DFT results

At the DFT (PBEsol) level, BeAg₂SnSe₄ [I4̄, #82] shows a volume of 23.8 Å³ per atom.
According to MACE-MPA-0 (machine-learned potential), ZrCo2Al [Pm-3m] has a volume of 14.0 Å³ per atom.
At the DFT (PBEsol) level, Ru₂Co₁₁NiZn₂ [I4/mmm, #139] shows a volume of 11.0 Å³ per atom.
At the DFT-LDA level, Rb₂MoF₆ [P3̄m1, #164] shows a volume of 14.9 Å³ per atom.
At the DFT (PBEsol) level, HfCr₂TiN₂ [Pm, #6] shows a volume of 11.2 Å³ per atom.
According to GFN1-xTB (tight binding), AuRh7 [Fm-3m] (-2.4% uniaxial strain along [110]) has a volume of 14.6 Å³ per atom.
At the DFT (PBEsol) level, Ga₆NP₄As [P3m1, #156] (5 GPa) shows a volume of 18.1 Å³ per atom.
At the MACE-MPA-0 (machine-learned potential) level, cubic perovskite BaVO₃ ([111] axis strained uniaxially by -3%) shows a volume of 12.7 Å³ per atom.
At the HSE06 hybrid DFT level, CoPSe [P2₁/c, #14] (6 GPa) shows a volume of 14.1 Å³ per atom.
At the HSE06 hybrid DFT level, Rb₂PbTe₂ [Ibam, #72] (biaxially strained by +0.75% in the (001) plane) shows a volume of 48.2 Å³ per atom.
At the MACE-MPA-0 (machine-learned potential) level, Ta8Ru3Zn [P4/mmm] shows a volume of 16.7 Å³ per atom.
In the lab, CaH2 (Pnma) shows a volume of 12.25 Å³/atom (150 K, diffraction). According to r2SCAN meta-GGA, CaH₂ [Fm3̄m, #225] has a volume of 13.3 Å³ per atom.
At the HSE06 hybrid DFT level, Au4Ga3Bi3 [P3m1] shows a volume of 23.5 Å³ per atom.
According to vdW-DF-cx, Tl₂TeCl₄Br₂ [I4/mmm, #139] has a volume of 30.0 Å³ per atom.
According to SevenNet-0 (machine-learned potential), Ga₂CrTeO₈ [Cmmm, #65] has a volume of 10.7 Å³ per atom.
According to MACE-MPA-0 (machine-learned potential), Ti₂Fe₂Ir₂SnAl [P4̄m2, #115] ([110] axis strained uniaxially by -1%) has a volume of 14.3 Å³ per atom.
In experiments on KInP2S7 (C2) at ambient pressure, the volume is 24.74 Å³/atom (diffraction). At the DFT-LDA level, KInP₂S₇ [C2, #5] (2 GPa) shows a volume of 21.8 Å³ per atom.
According to rev-vdW-DF2, Hg₃GeO₄ [P1, #1] has a volume of 17.9 Å³ per atom.
At the AM05 level, Ru₃MoN₂ [P3m1, #156] shows a volume of 11.0 Å³ per atom.
As measured, unstrained SnO2 (P42/mnm) has a volume of 11.92 Å³/atom (diffraction). At the rigid-ion Morse (force field) level, SnO₂ [Fd3̄m, #227] ([110] axis strained uniaxially by -3.6%) shows a volume of 14.9 Å³ per atom.
Experiment gives TeO2 (P41212) a volume of 14.66 Å³/atom (diffraction). According to PET-MAD-S 1.6 (machine-learned potential), alpha-TeO2 [P41212] has a volume of 15.0 Å³ per atom.
According to WC, CuAu-ordered Ga₂PAs (biaxially strained by -1% in the (001) plane) has a volume of 21.5 Å³ per atom.
At the HSE06 hybrid DFT level, SrIn₂SnO₆ [R3̄, #148] (biaxially strained by +1% in the (0001) plane) shows a volume of 15.8 Å³ per atom.
According to DFT (PBEsol), SrScAgTe₃ [P2₁/m, #11] has a volume of 28.4 Å³ per atom.
According to DFT (PBEsol), Co4Pd3 [C2/m] (spins ferromagnetic) has a volume of 12.4 Å³ per atom.
At the DFT (PBEsol) level, La2Mn4RhB4 [Fmmm] shows a volume of 12.9 Å³ per atom.
At the LAK level, Bi2Ir2O7 [Fd-3m] (+1.5% biaxial strain in the (111) plane) shows a volume of 13.3 Å³ per atom.
According to DFT (PBEsol), Ag₉Cu [C2/m, #12] has a volume of 16.1 Å³ per atom.
At the DFT-LDA level, Zr₄AgC₂Bi [P6̄m2, #187] shows a volume of 17.0 Å³ per atom.
According to DFT (PBEsol), MgZn3Cd2S2Se4 [Cm] has a volume of 23.7 Å³ per atom.
According to r2SCAN+D3(BJ), TeAsI [C2/m, #12] has a volume of 32.0 Å³ per atom.
At the r2SCAN meta-GGA level, Ni₄Cu₅Al₃ [P3m1, #156] shows a volume of 11.5 Å³ per atom.